Calculated properties

MgTaRu2 in P4/mmm; HISS+SOC; theoretical energy gap: 0.00 eV
tetragonal perovskite monostrontium ruthenate in I4/mcm, No. 140, pressure: 3 GPa; DFT (r2SCAN); DOS within ~0.2 eV of E<sub>F</sub>: 0.240 states/eV per atom; electron spin polarization in an energy window around E<sub>F</sub>: -89.18 %; largest single-site spin moment (m<sub>max</sub>): 1.423 Bohr magnetons [observed: SrRuO3 (perovskite, Pnma) at ambient pressure: ordered moment = 1.4 μB (for Ru, neutron diffraction)]
Mo<sub>2</sub>WNi<sub>3</sub>AlGe<sub>2</sub> in Pm, No. 6; hybrid DFT (HSE06); DOS within ~0.2 eV of E<sub>F</sub>: 0.468 states/eV per atom
ordered Mg<sub>0.5</sub>Cd<sub>0.5</sub>Te in Amm2, No. 38; LAK; lowest photon energy hν with α ≥ 10 μm⁻¹: 2.872 eV; reflectance R at λ = 589 nm: 22.61 %; refractive index at 589 nm: 2.806; optical constant k at λ = 589 nm: 0.136; refractive index at 193 nm: 1.694; optical constant k at λ = 193 nm: 2.460
IrCo<sub>6</sub>Pt in P-6m2, No. 187; r2SCAN+rVV10; DOS within ~0.2 eV of E<sub>F</sub>: 0.748 states/eV per atom; electron spin polarization in an energy window around E<sub>F</sub>: -56.44 %; largest single-site spin moment (m<sub>max</sub>): 2.009 Bohr magnetons; orbital moment of the most magnetic element: 0.068 Bohr magnetons
Mg2PdAl in P63/mmc; hybrid DFT (HSE06); softest optical mode frequency at q = 0 (negative if unstable): 87.37 cm⁻¹
Cr<sub>4</sub>PtPd<sub>2</sub>Ni<sub>3</sub> in P4mm, No. 99; DFT (PBEsol) (remark: not the ground state); Debye temperature (elastic): 466.5 K
Sr2Rh2GeSi in P4mm; TPSS; DOS within ~0.2 eV of E<sub>F</sub>: 0.544 states/eV per atom
PdCu in Pmmn; EAM (force field); V/N: 13.5 Å3/atom [observed: PdCu (Pm-3m): volume = 13.34 Å³/atom (diffraction)]
VMnCoPt in Pmmm, No. 47; PET-OMat-S (machine-learned potential); formation energy from the elements: -0.33 eV per atom
Mn2N in P63/mmc; DFT (PBEsol); softest optical mode frequency at q = 0 (negative if unstable): 167.9 cm⁻¹
Ag<sub>3</sub>TlGa<sub>2</sub>Te<sub>6</sub> in I-4, No. 82; DFT (r2SCAN); B<sub>0</sub>: 43 GPa
cubic caesium silver bismuth bromide; DFT (PBEsol); m<sub>e</sub>*: 0.28 m0
Ba<sub>2</sub>UMgS<sub>6</sub> in Fm-3m, No. 225; DFT (PBEsol); theoretical energy gap: 0.57 eV
Cu<sub>7</sub>Au in P-6m2, No. 187; DFT (r2SCAN); DOS within ~0.2 eV of E<sub>F</sub>: 0.325 states/eV per atom
TaRh<sub>2</sub> in I4<sub>1</sub>/amd, No. 141; OFR2; DOS within ~0.4 eV of E<sub>F</sub>: 0.576 states/eV per atom